Computed values

monoclinic Ba5Si8O21 (space group C2/c) by r2SCAN+rVV10 → average volume per atom 15 A^3/atom; vs experimental value: volume 15.52 Å³/atom (diffraction)
cubic HoPt3 (space group Pm-3m) by r2SCAN → ΔE_f -1.1 eV per atom
rhombohedral La8GaAl7O24 (space group R-3) by HSE06 → average volume per atom 11 A^3/atom
orthorhombic CdSiN2 (space group Pna21), (0 1 0) slab by r2SCAN → E_surf 1.9 J m⁻²
rhombohedral Hf5CN4 (space group R-3m), temperature: 1600 by PET-MAD, by classical dynamics at 300 K → coefficient of linear thermal expansion (CLTE) at 300 K from MD simulations using a universal machine-learning potential 8.7 ppm/K
MAX-phase Zr2InN, (10-10) slab by LDA → E_surf 1.7 J m⁻²
hexagonal Ta2SiC (space group P63/mmc) by r2SCAN → elongation of the equilibrium crystal shape 1.27, particle flatness (Wulff model) 1, percentage area of the main crystallographic form in the equilibrium habit 44 %, average surface energy of the equilibrium crystal shape 2.272 J m⁻², nanoparticle formation energy (size 5 nm) -0.321 eV per atom, Wadell sphericity of the Wulff polyhedron 0.94
monoclinic SnHPO3 (space group P21/c) by r2SCAN+rVV10 → ΔE_f -1.7 eV per atom
tetragonal ZnIn2SnP4 (space group I-42m) by the study of doping limits (r2SCAN, against HSE06's band edges) → n-type doping limit below the conduction band minimum 0.18 eV, p-type dopability limit above the valence band edge 0.38 eV, min(n-type doping limit below CBM, p-type doping limit above VBM) 0.18 eV
trigonal CoAuSn2 (space group P-3m1), (10-10) slab by RPBE → RPBE adsorption energy of H -0.06 eV
Ag2HgSnSe2S2 (space group P1) by r2SCAN+rVV10 → ΔE_f -0.3 eV per atom
CrB-type HfAl (space group Cmcm), (111) surface by r2SCAN → E_surf 1.9 J m⁻²
hexagonal GdRhTe (space group P63mc) by r2SCAN (remark: the magnetic order is undecided) → magnetization M 2.3 μ_B/atom
trigonal Sc15MoC8 (space group P3m1) by r2SCAN → ΔE_f -0.5 eV per atom
witherite (BaCO3) (space group Pnma) by r2SCAN → single-particle level of the hole polaron measured from the VBM 1.88 eV, self-trapping energy E_ST of a hole 0.822 eV
orthorhombic MgZnSnO4 (space group Imma), (1 1 0) slab by r2SCAN (remark: may be polar) → E_surf 1.8 J m⁻²
rhombohedral Sc2O3 (space group R-3c), Cu_i by the study of a defect (r2SCAN, against HSE06's band edges, with one trapped carrier's self-interaction removed) → E_form (mid-gap Fermi level, growth conditions favoring the defect) 2.77 eV, formation energy of the interstitial with the Fermi level at midgap, referenced to the pure element 2.77 eV
NiAuBi3 (space group P21/m) by r2SCAN → magnetization M 0.0 μ_B/atom
rhombohedral Bi2GeTe4 (space group R-3m) by r2SCAN+rVV10 → average volume per atom 33 A^3/atom; vs experimental value: volume 29.61 Å³/atom (diffraction)
orthorhombic Er2Ni2Al (space group Immm) by r2SCAN → rigidity modulus 41 GPa, Young's modulus E 110 GPa
ScPtGe (space group Pnma), (201) surface by r2SCAN → E_surf 1.5 J m⁻²
tetragonal MgGaAlO4 (space group P4122), (1 1 0) slab by r2SCAN (remark: may be polar) → E_surf 2.3 J m⁻²
orthorhombic Y3GaSi3 (space group Imm2) by r2SCAN → surface energy of the most stable facet and termination 1.04 J m⁻², work function ϕ of the energetically favoured termination of the easiest-to-form crystal face 3.69 eV
rhombohedral Zn3BeS4 (space group R3m), Ni_i by the study of a defect (r2SCAN, against HSE06's band edges) → E_form (mid-gap Fermi level, growth conditions favoring the defect) 1.94 eV, formation energy of the interstitial with the Fermi level at midgap, referenced to the pure element 1.94 eV
cubic Ca4Al6O13 (space group I-43m) by r2SCAN → average volume per atom 15 A^3/atom; vs experimental value: volume 15.12 Å³/atom (diffraction)
cubic BiPdS (space group P213), (1 0 0) slab, slab: large by r2SCAN → ΔE_ads(OOH) at the r²SCAN level 3.928 eV
orthorhombic ScPd2Au (space group Pmmn), (0 2 1) slab by r2SCAN+rVV10 → work function 4.2 eV
monoclinic Y3RhGa3 (space group C2/m) by r2SCAN → average volume per atom 22 A^3/atom
orthorhombic Ca2LaIr (space group Pnma) by r2SCAN → average volume per atom 31 A^3/atom
tetragonal Cu2GaAlTe4 (space group I-4), (1 0 0) slab by the study of adsorption in HSE06+D4 (starting from r2SCAN+rVV10's structures) → E_ads(H) from HSE06+D4 -0.55 eV
cubic Ga7AlP8 (space group F-43m) by HSE06 → theoretical E_g^SOC 2.24 eV, mass density 3.88 g/cm^3, decomposition energy ΔE_d (compound minus competing phases) 3 meV per atom
rhombohedral ZnCN2 (space group R-3m) by r2SCAN+rVV10 → average volume per atom 10 A^3/atom; vs experimental value: ZnCN2 (I-42d): volume 13.16 Å³/atom (293 K, diffraction)